the (100) Cs3BrI2 surface (Cmmm) (6.3 Å film) was studied in DFT (PBEsol), where its conduction band minimum below the vacuum level equals 1.5 eV.

ZnAl2S4 (I-4) was studied in revPBE+D3(BJ), where its calculated widest gap in the density of states around E_F equals 3.300 eV and its calculated E_LUMO − E_HOMO equals 3.300 eV. Measurements on ZnAl2S4 (Fd-3m) find a band gap of 3.5 eV (single crystal, 300 K, optical absorption edge).

the (11-20) Ga2NP surface (P3m1) (5.3 Å film) was studied in DFT (PBE) (remark: doubtful: it includes the strain energy of another functional's geometry), where its surface energy γ equals 0.6 J m⁻².

Within r2SCAN meta-GGA, a substitutional Zn impurity at the Cu site (Zn(Cu)) in CuIrBeLi (F-43m) (1 in 8) is found to have a ΔE_sub of -0.3 eV.

SnInCuO4 (Imma) was studied in DFT (PBEsol), where its mean density of states in a window of roughly ±0.4 eV centred on E_F equals 0.220 states/eV per atom, its near-E_F spin polarization equals -29.62 % and its largest local magnetic moment (spin contribution) equals 0.201 Bohr magnetons.

the (100) MoTa5C6 surface (C2/m) (4.7 Å film) was studied in r2SCAN meta-GGA, where its mean density of states in a window of roughly ±0.2 eV centred on E_F equals 0.645 states/eV per atom.

the (010) monoclinic HfO2 surface (P2_1/c) (5.2 Å film) was studied in DFT (PBE), where its calculated band gap E_g equals 2.3 eV. As measured, bulk HfO2 (monoclinic, P21/c) has a band gap of 5.7 eV.

InBNP (R3m) was studied in HSE06 hybrid DFT, where its calculated band gap E_g equals 0.8 eV.

A neutral H interstitial (H(i)) in NiAs-type BiNi (P6_3/mmc) (32-atom cell) was studied in DFT (PBEsol), where its mean density of states in a window of roughly ±0.4 eV centred on E_F equals 0.605 states/eV per atom.

the (11-20) hexagonal SnPt surface (6.2 Å film) was studied in DFT (PBEsol), where its WF equals 4.7 eV.

A neutral Ge-on-Se antisite in a sheet of Ge2SSe (32-atom cell) was studied in DFT (PBE) (remark: doubtful: the k-mesh, or the interpolation on it, may be too coarse), where its WF equals 4.4 eV.

Within r2SCAN meta-GGA, N substituting for C in zinc-blende SnC (F-43m) (12.5% N) is found to have a lattice parameter a of 5.059 angstrom, an average distance from the dopant site to its 4 nearest neighbors of 2.203 angstrom and a relative change in volume per atom of 0.448 %.

the (010) MnP-type PdSi surface (Pnma) (3.5 Å film) was studied in r2SCAN meta-GGA, where its mean density of states in a window of roughly ±0.2 eV centred on E_F equals 0.471 states/eV per atom.

V2TaTiO8 (P2/m) was studied in r2SCAN meta-GGA, where its calculated band gap E_g equals 0.0 eV.

A neutral Ge-site vacancy (V(Ge)) in ordered Ge0.5Si0.5O2 (Cmmm) (under +2% of biaxial strain in the (001) plane ({001} on the underlying tetragonal axes), 24-atom cell) was studied in rSCAN, where its total spin magnetic moment of the cell equals 3.965 Bohr magnetons and its largest local magnetic moment (spin contribution) equals 0.532 Bohr magnetons.

A neutral Ti-site vacancy (V(Ti)) in TiSc3N4 (Pm-3m) (32-atom cell, from the pure elements) was studied in DFT (PBEsol), where its E_form equals 5.0 eV.